strontium copper vanadium oxide Sr$_{2}$CuVO$_{6}$ (space group Fm-3m), (111) facet / DFT-r2SCAN / surface energy: 1.12 J/m2
B$_{2}$BaCuO$_{5}$ (space group C2) / DFT-r2SCAN / mean atomic volume: 13.2 Å³ per atom [experiment: volume = 13.04 Å³/atom (diffraction)]
Al$_{2}$GeNb$_{2}$Si (space group Pmma) / DFT-r2SCAN / mean atomic volume: 15.9 Å³ per atom
tantalum niobium oxide TaNb$_{2}$O$_{6}$ (space group P2$_{1}$/c), (101) facet / DFT-r2SCAN (remark: perhaps lowered by a distortion) / surface energy: 1.32 J/m2
Sr$_{2}$IrAl intermetallic (space group R3m) / r2SCAN+rVV10 / bulk elastic modulus: 31 GPa
magnesium beryllium telluride MgBe$_{3}$Te$_{4}$ (space group I-42m) / r2SCAN+rVV10 / crystal density: 4.66 g/cm³ / energy relative to the most stable decomposition products: 48 meV/atom / cohesion energy: 3.48 eV/atom
yttrium gold indium oxide Y$_{8}$AuIn$_{7}$O$_{24}$ (space group P-1), (01-1) facet / DFT-r2SCAN / surface energy: 1.09 J/m2
strontium mononitride (space group C2/m) / r2SCAN+rVV10 / theoretical electronic band gap: 0.55 eV
thallium(I) orthovanadate (space group P6$_{3}$), (10-10) facet / r2SCAN+rVV10 / ionization potential (IP): 5.58 eV
Fe2Mo3O12 (space group Pbcn) / r2SCAN+U / energy relative to the most stable decomposition products: -12 meV/atom
manganese aluminum chromium oxide Mn$_{3}$Al$_{4}$Cr$_{2}$O$_{12}$ (space group I4$_{1}$/amd) / DFT-r2SCAN / mean atomic volume: 10.1 Å³ per atom
BeP$_{2}$Si (space group R32) / DFT-HSE06 / theoretical direct band gap: 1.40 eV / crystal density: 1.99 g/cm³ / energy relative to the most stable decomposition products: 248 meV/atom